chromium dioxide [R3m, No. 160], at the lattice parameters of MoO$_2$ by r²SCAN+D3(BJ) (remark: doubtful: the result may have an error that comes from the set-up or the analysis) → incompressibility 42 GPa; vs experiment: CrO2 (P42/mnm): bulk modulus 235 GPa (powder, high-pressure X-ray diffraction)
Ba2SrSn3O9 [P4/mmm] by PBEsol → volumetric mass density 6.904 g/cm^3, mean nearest-neighbor separation 2.216 Å, unit cell dimension a 4.105 Å, lattice constant c 12.31 Å, avg. NN distance at the Sn site (6 neighbors) 2.052 Å
Dy3Ag3Si2Ge [P-62m] by PBEsol → density of states within about 0.2 eV of the Fermi energy 2.661 states/eV per atom, spin polarisation of the electronic states near the Fermi level -89.18 %, maximum spin magnetic moment on a single atom 4.743 μ_B
copper germanium sulfide [Imm2, No. 44], 5 GPa by PBEsol → volume per atom 17.2 Å³/atom
ordered CsEuAs$_{0.5}$Sb$_{0.5}$ [P4mm, No. 99] by HSE06 → calculated energy band gap 1.55 eV
EuMg$_2$ [P6/mmm, No. 191] by PBEsol → v$_L$ (polycrystal) 3.534 km/s, isotropic aggregate V$_S$ 2.110 km/s, Debye temperature from elastic constants 231.1 K
Nb$_3$MoAs$_6$ [Cm, No. 8], 9 GPa by HSE06 → calculated energy band gap 0.00 eV
W6Cu7 [R-3m] by EAM (force field) → elastic stiffness coefficient c$_{44}$ 66.55 GPa, Poisson's ratio (Hill) 0.322, v$_L$ (polycrystal) 4.754 km/s, isotropic aggregate V$_S$ 2.434 km/s, Debye temperature from elastic constants 338.3 K
Rb$_2$LaLuTe$_4$ [P2/m, No. 10] by SevenNet-0 (machine-learned potential) → volume per atom 39.4 Å³/atom
FePt$_2$Ni [Pmmm, No. 47] by rVV10 → atomic orbital magnetic moment (most magnetic element) 0.077 μ_B
Hf$_2$TiCrN$_4$ [Imma, No. 74] by r2SCAN → unit cell dimension a 6.152 Å, cell parameter along the b axis 6.200 Å, lattice constant c 8.749 Å, volumetric mass density 10.21 g/cm^3, mean nearest-neighbor separation 2.164 Å
V2MoO8 [P1], P1 order by HSE06 (remark: doubtful: a label or description may not fit the structure that was computed) → calculated energy band gap 2.40 eV
AuSbSe [C2/m] by r2SCAN → volume per atom 25.9 Å³/atom
Mo$_3$Pt$_5$ [Cmmm, No. 65] by SevenNet-0 (machine-learned potential) → E$_{form}$ -0.32 eV/atom
PbAg$_2$GeO$_4$ [I222, No. 23] by SevenNet-0 (machine-learned potential) → E$_{form}$ -0.94 eV/atom
NiPdSe$_2$ [Pnnm, No. 58] by HSE06 (remark: doubtful: it includes the strain energy of another functional's geometry) → E$_{form}$ -0.30 eV/atom